* Zr2Mo2C3Si [P63mc]: GGA-PBEsol average volume per atom 12.6 Å³/atom
* SnO, two-dimensional crystal, +4% uniaxial strain in its plane, at right angles to a shortest lattice vector: GGA-PBEsol calculated bandgap energy 2.42 eV
* In2BPSb2 [C2/m]: GGA-PBE ρ 5.816 g/cm³, average nearest-neighbor distance ⟨dNN⟩ 2.418 Å, a 6.280 Å, unit-cell edge length b 6.210 Å, cell length c 15.13 Å, β (conventional cell) 94.83 °
* HgZnS2 [P3m1], +1% uniaxial strain along [11-20]: GGA-PBE (remark: doubtful: the gap is so narrow that the bands may be crossed or inverted) calculated bandgap energy 0.11 eV
* MnFe2Pd4Pt5 [Pmm2], +2% uniaxial strain along [010], other dimensions held: GGA-PBEsol average nearest-neighbor distance ⟨dNN⟩ 2.709 Å, smallest first-neighbour distance of palladium 2.697 Å, longest Pd–neighbour distance in the first coordination sphere 2.771 Å
* Sn3GeO8 [C2/m], +4.5% biaxial strain in the (010) plane: GGA-PBEsol mh* (harmonic average over directions) 1.523 m_e, strain energy 36.79 meV atom⁻¹, average in-plane stress (tensile positive) 10.68 GPa
* LiAg7 [Fm-3m]: DFT-LDA (remark: without LO-TO splitting) highest Γ-point phonon frequency 297 1/cm
* KAgBr2 [P-3m1]: GGA-PBEsol electron band mass 0.29 m_e
* K2AgCrF6 [Fm-3m]: PBE+U maximum local spin moment 2.930 μB
* V2TaAsS6 [Cm]: HSE (remark: doubtful: the step to a band edge, which was taken from another method's bands, may not hold here) calculated min. direct gap 0.549 eV
* δ′-NbN [P63/mmc], +2.4% uniaxial strain along [0001]: GGA-PBE lowest ω_opt(Γ) (< 0 if imaginary) 164.7 1/cm
* CsKMgS2 [P-4m2]: r²SCAN lowest ω_opt(Γ) (< 0 if imaginary) 34.37 1/cm
* ferrite (Fe), +2% biaxial strain in the (001) plane: GGA-PBE (remark: doubtful) strain energy 7.128 meV atom⁻¹
* HfB12 [Fm-3m]: GGA-PBEsol ρ 5.154 g/cm³, average nearest-neighbor distance ⟨dNN⟩ 1.752 Å, a 7.351 Å, average distance from the Hf site to its 24 nearest neighbors 2.730 Å [experimental value: a = 7.377 Å]
* LuYAl2O6 [R32]: SCAN (remark: doubtful: it includes the strain energy of another functional's geometry) formation energy per atom -3.71 eV atom⁻¹
* NaCl-type AgF: PBE+D3 (remark: doubtful; without LO-TO splitting) highest Γ-point phonon frequency 152 1/cm [experimental value: zone-centre TO phonon 5.1 THz (NaCl structure)]
* YNi2B2C [I4/mmm], at 6 GPa: GGA-PBE mean density of states in a window of roughly ±0.2 eV centred on EF 0.458 states/eV per atom, polarization-averaged intraband plasma energy 4.580 eV, basal-plane Drude plasma energy ħω_p 4.806 eV, c-axis Drude plasma frequency 4.090 eV, ⟨ρλ⟩ (orientational average) 10.22 10⁻¹⁶ Ω m², resistivity–mean free path product in the basal plane 9.313 10⁻¹⁶ Ω m² [experimental value: YNi2B2C (I4/mmm) at ambient pressure: plasma energy 4.25 eV (by reflectance and electron energy loss), plasma energy 4.25 eV (reflectance and EELS)]
* NaAu2N [P4/mmm]: RPBE (remark: without LO-TO splitting) highest Γ-point phonon frequency 406 1/cm
* IrRhAl2 [P4/mmm], -1% biaxial strain in the (001) plane: PET-OMat-S (machine-learned potential) average volume per atom 13.5 Å³/atom
* Cr3Si-type Mo3Pt, -2.4% uniaxial strain along [111]: WC mean density of states in a window of roughly ±0.2 eV centred on EF 0.990 states/eV per atom
* NaNCO [R3m]: GGA-PBE static k value 4.6
* YAlGe [Cmcm]: SevenNet-l3i5 (machine-learned potential) formation energy per atom -0.67 eV atom⁻¹
* GeO2 [C2221]: GGA-PBE (remark: doubtful) mh* (harmonic average over directions) 4.326 m_e
* ottemannite Sn2S3: rev-vdW-DF2 average volume per atom 23.6 Å³/atom [experimental value: volume 23.34 Å³/atom (diffraction)]
* LaLuO3 [P3m1]: PBE+D3(BJ) calculated min. direct gap 4.399 eV [experimental value: LaLuO3 (Pnma): optical gap 5.6 eV (at an unstated temperature, on a single crystal)]
* Si: GGA-PBEsol ρ 2.323 g/cm³, average nearest-neighbor distance ⟨dNN⟩ 2.354 Å, a 5.436 Å, average distance from the Si site to its 4 nearest neighbors 2.354 Å [experimental value: density 2.33 g/cm³ (cubic, 298 K), a = 5.43 Å (face-centred cubic)]
* W2S3Se [Pmm2], -1% uniaxial strain along [001]: GFN1-xTB (tight binding) lowest ω_opt(Γ) (< 0 if imaginary) 22.72 1/cm
* ScInAl2N4 [I-4]: PET-OMAD-S (machine-learned potential) lowest ω_opt(Γ) (< 0 if imaginary) 169.6 1/cm
* ZrPtS4 [P-1]: PBE+D3(BJ) mh* (harmonic average over directions) 0.843 m_e, GH 17.72 GPa, Hill Young's modulus EH 45.90 GPa, highest Γ-point phonon frequency of the simulation cell 370.8 1/cm, energy relative to the ordered P2/m structure -33.59 meV atom⁻¹, Poisson's ratio (Voigt–Reuss–Hill average) 0.295
* Ti3Mo2Cu5 [P3m1], at 10 GPa: AM05 (remark: doubtful: the average over energy may be far from the value at the Fermi level itself, and can even change the other way) mean density of states in a window of roughly ±0.2 eV centred on EF 0.921 states/eV per atom
* Ge3Si [R3m], +1.2% biaxial strain in the (11-20) plane: GGA-PBEsol (remark: without LO-TO splitting) highest Γ-point phonon frequency 389 1/cm
* PtNi5Ge2Si4 [Pm]: MACE-MPA-0 (machine-learned potential) formation energy per atom -0.36 eV atom⁻¹